compound & space group & system & measured & functional & remark & result \\
\hline
Fr$_3$KBrCl$_3$ & Amm2 & - & - & PBEsol & - & computed band gap 4.02 eV \\
GaAlSe2 & P-6m2 & - & - & rev-vdW-DF2 & - & elastic constant C$_{13}$ 10.04 GPa; elastic constant C$_{33}$ 34.41 GPa; elastic constant C$_{44}$ 9.24 GPa; Poisson's ratio (Hill) 0.245 \\
cesium sodium tantalum oxide (Cs$_2$NaTa$_3$O$_9$) & P$\bar{3}$m1 & - & - & r2SCAN & doubtful & m$_h$* (harmonic average over directions) 0.856 mₑ \\
Hf$_2$Mn$_3$Ga intermetallic & R$\bar{3}$m & pressurized to 5 GPa & - & r2SCAN & - & density of states within about 0.2 eV of the Fermi energy 0.762 states/eV per atom \\
BaGe$_3$O$_4$ & P$\bar{6}$2c & +1.6% (10$\bar{1}$0) biaxial strain & - & PET-OMat-S (machine-learned potential) & - & average volume per atom 18.0 Å³ per atom \\
TaW$_6$Mo intermetallic & P4/mmm & - & - & SevenNet-0 (machine-learned potential) & - & formation energy -0.12 eV/atom \\
lead zirconium oxide (PbZrO$_3$) & Pbam & +3% (001) biaxial strain & unstrained PbZrO3 (Pbam): volume 14.27 Å³/atom (100 K, diffraction) & r2SCAN & - & average volume per atom 15.0 Å³ per atom \\
potassium gold tin germanide (K$_4$Au$_4$SnGe) & C2 & same cell size and shape as K$_4$Au$_4$SnPb & - & HSE06 & - & density of states within about 0.2 eV of the Fermi energy 0.193 states/eV per atom \\
W2MoAl7Co & Cm & - & - & PBEsol & - & formation energy -0.15 eV/atom \\
Zr$_5$Zn intermetallic & P4/mmm & - & - & MS-PBEl & - & formation energy -0.08 eV/atom \\
Co$_3$Ag$_2$Cu intermetallic & C2/m & - & - & PBEsol & - & formation energy 0.28 eV/atom \\
GaAl$_7$P$_2$As$_6$ & Pm & - & - & r2SCAN & - & average volume per atom 22.2 Å³ per atom \\
NaNi2Ga & P63/mmc & - & - & AM05+U & - & density of states within about 0.2 eV of the Fermi energy 0.593 states/eV per atom \\
OsRuRh$_8$ intermetallic & P2/m & -3% (100) biaxial strain & - & r2SCAN & doubtful: the average over energy may be far from the value at the Fermi level itself, and can even change the other way & density of states within about 0.2 eV of the Fermi energy 1.080 states/eV per atom \\
HfSi$_2$O$_6$ & C222 & pressurized to 5 GPa & - & SCAN & - & computed band gap 5.48 eV \\
HfSe3 & P21/m & -1% biaxial strain in the (001) plane & - & HSE06+D3(BJ) & - & computed E$_g$^dir 1.224 eV \\
zirconium niobium aluminum carbide (Zr$_3$NbAl$_2$C$_2$) & P$\bar{3}$m1 & P$\bar{3}$m1 ordered phase, 0% dissimilar pairs & - & TPSS & doubtful: it includes the strain energy of another functional's geometry & relative energy vs. P3m1 ordering 9.214 meV per atom \\
CoPt$_2$Zn intermetallic & P4mm & - & - & PBEsol & - & density of states within about 0.2 eV of the Fermi energy 0.751 states/eV per atom; ⟨v$_F$⟩ 3.778 10⁵ m/s; DOS spin polarization near E$_F$ -48.56 %; largest single-site spin moment (m$_{max}$) 1.562 μ_B; MAE (positive for easy axis) 0.433 meV per atom; MAE density (easy axis if positive) 5.165 MJ/m³ \\
Zr$_3$ScPt$_4$Pd$_8$ intermetallic & I4/mmm & - & - & r2SCAN & - & average volume per atom 16.0 Å³ per atom \\
TiNiGe & P-62m & at 5 GPa & - & r2SCAN & - & density of states within about 0.2 eV of the Fermi energy 0.584 states/eV per atom \\
NiPd$_3$ intermetallic & Cmmm & same cell size and shape as PtPd$_3$ & - & MS0 & - & total magnetic moment per atom 0.54 Bohr magnetons per atom \\
barium strontium niobium oxide (Ba$_3$SrNb$_2$O$_9$) & P6$_3$/mmc & +1% (0001) biaxial strain & unstrained Ba3SrNb2O9 (P63/mmc): volume 16.33 Å³/atom (diffraction) & PBEsol & - & average volume per atom 16.5 Å³ per atom \\
barium strontium titanium oxide (BaSr$_2$Ti$_3$O$_9$) & P4/mmm & - & - & HSE06 & - & computed band gap 3.27 eV \\
KYbO2 & R-3m & on the lattice of RbYbO2 & - & SCAN+rVV10 & 4f levels left out & computed band gap 3.97 eV \\